Simulation summary

PBEsol predicts that orthorhombic yttrium orthoferrite (space group Pnma) has an atomic volume of 10.5 Å³/atom. Experimentally, it has a volume of 11.19 Å³/atom (diffraction). r²SCAN gives the (10-10) surface plane of Ta$_{3}$V$_{3}$Rh$_{2}$ (space group R32) (4.0 Å thick layer) a work function φ of 4.11 eV.